Zr2WVO8 [Cmmm] by DFT (PBEsol) (remark: without LO-TO splitting) → highest Γ-point phonon frequency 774 1/cm
ZnTe (zinc telluride), +0.5% (001) biaxial strain by DFT (PBE) (remark: without LO-TO splitting) → highest Γ-point phonon frequency 166 1/cm [lab value: unstrained ZnTe (zinc blende, F-43m): highest zone-centre phonon 177 cm⁻¹ (single crystal, 300 K, off-resonance Raman)]
SnGe2S3 [I4/mmm] by DFT (PBEsol) (remark: without LO-TO splitting) → highest Γ-point phonon frequency 224 1/cm
AgCo [P-6m2] by EAM (force field) (remark: without LO-TO splitting) → highest Γ-point phonon frequency 237 1/cm